{"formula": "orthorhombic ordered Si0.5Sn0.5", "sg": "Ama2", "case": "neutral missing Sn atom (v_Sn) (next to 2 Si and 2 Sn), 48-atom cell", "xc": "r2SCAN", "avg. 1NN radial relaxation around the defect (+ outward, − inward) [Å]": -0.015, "maximum atomic displacement in the host lattice [Å]": 1.256}
{"formula": "rhombohedral BaNb3O6", "sg": "R3m", "case": "Nb-site Ta (Ta_Nb), 1 in 9", "xc": "r2SCAN", "electronic density of states near the Fermi level (within about 0.4 eV) [states/eV per atom]": 0.362}
{"formula": "WC-type molybdenum monophosphide (11-20) surface", "case": "14.6 Å film", "xc": "PBE", "average distance from each atom to its closest neighbor [Å]": 2.437, "slab thickness d between the centres of the outermost atoms [Å]": 13.26, "separation of the closest pair of atoms [Å]": 2.378}
{"formula": "fcc elemental iron (001) surface", "case": "5.2 Å film", "xc": "PBE", "remark": "not the ground state", "magnetic moment per atom [μB/atom]": 2.7}
{"formula": "orthorhombic Al2N4ScY", "sg": "Cmmm", "xc": "PBEsol", "reciprocal of the direction-averaged inverse hole effective mass [m0]": 0.262, "Γ-point frequency of the computational cell's topmost phonon branch [cm⁻¹]": 731.9}
{"formula": "orthorhombic CaTiO3", "sg": "Pnma", "case": "(001) surface, 10.7 Å film", "xc": "r2SCAN", "remark": "doubtful: it includes the strain energy of another functional's geometry", "surface energy per unit area [J/m²]": 1.2}
{"formula": "wurtzite carborundum (10-10) surface", "case": "10.7 Å film, hydrogen-capped", "xc": "optB88-vdW", "EA [eV]": 2.0}
{"formula": "tetragonal perovskite strontium hafnium oxide (100) surface", "case": "8.6 Å film", "xc": "PBE", "remark": "doubtful: it includes the strain energy of another functional's geometry", "surface energy per unit area [J/m²]": 1.3}
{"formula": "CaV2O6", "sg": "C2/m", "case": "(010) surface, 7.3 Å film", "xc": "PET-OMat-S (machine-learned potential)", "surface energy per unit area [J/m²]": 0.5}
{"formula": "rhombohedral bismuth(III) telluride", "sg": "R-3m", "case": "free-standing 2D crystal, 1 layer", "xc": "PBE+D3(BJ)", "electron effective mass [m0]": 0.09}
{"formula": "rock-salt MgS", "sg": "Fm-3m", "case": "(001) surface, 10.4 Å film", "xc": "HSE06@PBE", "E_vac − E_VBM [eV]": 6.2}
{"formula": "α-cristobalite-like carbon dioxide", "sg": "P41212", "case": "neutral Li interstitial defect (Li_i), 24-atom cell", "xc": "PBEsol", "net μ_spin per cell [μ_B]": 0.999, "largest atomic spin magnetic moment [μ_B]": 0.242}
{"formula": "SnSe2", "sg": "Fd-3m", "xc": "SevenNet-l3i5 (machine-learned potential)", "VRH shear modulus G [GPa]": 13.19, "aggregate Young's modulus Y (VRH) [GPa]": 34.17, "c11 [GPa]": 41.42, "c12 [GPa]": 21.09, "c44 [GPa]": 15.70, "ν (Hill average)": 0.296}
{"formula": "marcasite-type chromium diantimonide", "xc": "PBE", "remark": "not the ground state", "lattice parameter a [Å]": 5.978, "lattice parameter b [Å]": 6.900, "c [Å]": 3.449, "experimental value": "a = 6.025, b = 6.871, c = 3.271 Å (powder, X-ray diffraction, on the paper's own axes)"}
{"formula": "CrSi2", "sg": "I4/mmm", "case": "(110) surface, 13.1 Å film", "xc": "PBEsol", "remark": "doubtful", "workfunction [eV]": 4.3, "experimental value": "CrSi2 (C40, P6222): work function = 3.9 eV"}
{"formula": "rhombohedral CdSnTe2", "sg": "R-3m", "case": "neutral missing Cd atom (v_Cd), 28-atom cell, from the pure elements", "xc": "optB88-vdW", "formation energy [eV]": 0.8}
{"formula": "copper (001) surface", "case": "10.9 Å film", "xc": "EAM (force field)", "surface energy per unit area [J/m²]": 1.3, "experimental value": "Cu (Fm-3m): mean surface energy = 1.65 J/m² (solid-vapour)"}
{"formula": "MgZnO2", "sg": "R-3m", "case": "(11-20) surface, 9.1 Å film", "xc": "rSCAN", "EA [eV]": 3.6}
{"formula": "rhombohedral Pb4Se5Sn (010) surface", "sg": "R-3m", "case": "4.3 Å film", "xc": "LAK", "EA [eV]": 3.1}
{"formula": "monoclinic NiTi (010) surface", "case": "9.9 Å film", "xc": "r2SCAN+rVV10", "calculated VBM–CBM gap [eV]": 0.0, "experimental value": "bulk NiTi (martensite, P21/m): band gap = 0 eV (metallic, no gap)"}
{"formula": "orthorhombic magnesium germanium diphosphide (010) surface", "sg": "Pna21", "case": "8.2 Å film", "xc": "PBE+D3(BJ)", "EA [eV]": 3.9}
{"formula": "rhombohedral ordered Cs0.5K0.5GeI3", "sg": "R3m", "xc": "LDA", "reciprocal of the direction-averaged inverse hole effective mass [m0]": 0.141, "Γ-point frequency of the computational cell's topmost phonon branch [cm⁻¹]": 172.3}
{"formula": "monoclinic ordered Mg0.25Cd0.75S (010) surface", "sg": "P21/m", "case": "9.5 Å film", "xc": "PBEsol", "average distance from each atom to its closest neighbor [Å]": 2.577, "slab thickness d between the centres of the outermost atoms [Å]": 7.675, "separation of the closest pair of atoms [Å]": 2.426}
{"formula": "anti-Ruddlesden-Popper Ca4Sb2O", "sg": "I4/mmm", "xc": "rSCAN", "electron effective mass [m0]": 0.24}
{"formula": "tetragonal Pd2Sb2Y", "sg": "P4/nmm", "xc": "r2SCAN+rVV10", "electronic density of states near the Fermi level (within about 0.2 eV) [states/eV per atom]": 0.503}
{"formula": "SnGe", "sg": "P-3m1", "case": "P substituting for Ge (next to 1 Ge and 3 Sn), 6.25% P", "xc": "PBEsol", "electronic density of states near the Fermi level (within about 0.4 eV) [states/eV per atom]": 0.175}
{"formula": "monoclinic Al2As3Ga4NP2", "sg": "C2", "xc": "PET-OMAD-S (machine-learned potential)", "VRH shear modulus G [GPa]": 44.28, "aggregate Young's modulus Y (VRH) [GPa]": 112.6, "Γ-point frequency of the computational cell's topmost phonon branch [cm⁻¹]": 572.2, "enthalpy of mixing ΔH_mix from the I-4m2 end members Ga2AlAs2P and Ga2AlN2P [meV/atom]": 45.98, "ν (Hill average)": 0.271, "empirical Vickers hardness estimate [GPa]": 6.686}
{"formula": "vacancy-ordered double perovskite rubidium hexachloropalladate(IV)", "case": "(111)-oriented surface, 11.4 Å film", "xc": "PBEsol", "average distance from each atom to its closest neighbor [Å]": 2.561, "slab thickness d between the centres of the outermost atoms [Å]": 8.388, "separation of the closest pair of atoms [Å]": 2.316}
{"formula": "orthorhombic ordered Ga0.6Al0.4P0.6As0.4", "sg": "Imm2", "xc": "PBEsol", "reciprocal of the direction-averaged inverse hole effective mass [m0]": 0.211, "VRH shear modulus G [GPa]": 46.38, "aggregate Young's modulus Y (VRH) [GPa]": 116.5}
{"formula": "monoclinic Se4SnV", "sg": "P2/m", "case": "free-standing 2D crystal, 2 layers", "xc": "rev-vdW-DF2", "workfunction [eV]": 5.6}
{"formula": "monoclinic AgCo5Pd", "sg": "P21/m", "xc": "EAM (force field)", "VRH shear modulus G [GPa]": 55.88, "aggregate Young's modulus Y (VRH) [GPa]": 150.9, "Γ-point frequency of the computational cell's topmost phonon branch [cm⁻¹]": 290.9, "enthalpy of mixing ΔH_mix from the R-3m end members Co5Pd2 and Co5Ag2 [meV/atom]": 12.26, "ν (Hill average)": 0.351, "aggregate compressional wave velocity V_P [km s⁻¹]": 5.059}
{"formula": "B20 GeRu (001) surface", "sg": "P213", "case": "12.2 Å film", "xc": "rev-vdW-DF2", "calculated VBM–CBM gap [eV]": 0.0, "experimental value": "bulk GeRu (B20 cubic, P213): band gap = 0.15 eV (ceramic, electrical resistivity)"}